Calculated properties

CsNaPo (#129)
functional: DFT-HSE06
calculated VBM–CBM gap: 2.0 eV

double perovskite CoFeLa2O6 (#148)
functional: PBEsol+DMFT
calculated VBM–CBM gap: 1.3 eV

BaMgAgGe2 (I-4m2), (100) surface, 6.8 Å film
functional: HISS+SOC
calculated VBM–CBM gap: 0.0 eV

Mg5S4Te (#87)
functional: DFT-HSE06
calculated VBM–CBM gap: 3.0 eV

CuO2Sc, (11-20) slab, about 10 Å thick, with Al for the outermost Sc
functional: DFT-r2SCAN
calculated VBM–CBM gap: 2.5 eV

CsLi2Sb (#59), (100) surface, 4.8 Å film
functional: DFT-HSE06
calculated VBM–CBM gap: 1.4 eV

Au2MnZn, (110) slab, about 9 Å thick, with Pd for the outermost Au
functional: DFT-r2SCAN
calculated VBM–CBM gap: 0.0 eV

Ag3CuLi4O8Sr4 (#6)
functional: DD-r2SCANH
calculated VBM–CBM gap: 3.7 eV

Al2InP3 (#9), (010) surface, 5.9 Å film
functional: DFT-HSE06
calculated VBM–CBM gap: 1.3 eV

Nb4O15Sr5 (#164)
functional: DFT-HSE06
calculated VBM–CBM gap: 4.2 eV
experiment: Nb4O15Sr5 (P-3c1): optical gap = 4.04 eV (at an unstated temperature, from the onset of diffuse reflectance, on a powder)

MgPd8 (#139), (100) surface, 8.3 Å film
functional: DFT-HSE06
calculated VBM–CBM gap: 0.0 eV

AgC2F6O6S2 (#2)
functional: HSE03
calculated VBM–CBM gap: 0.0 eV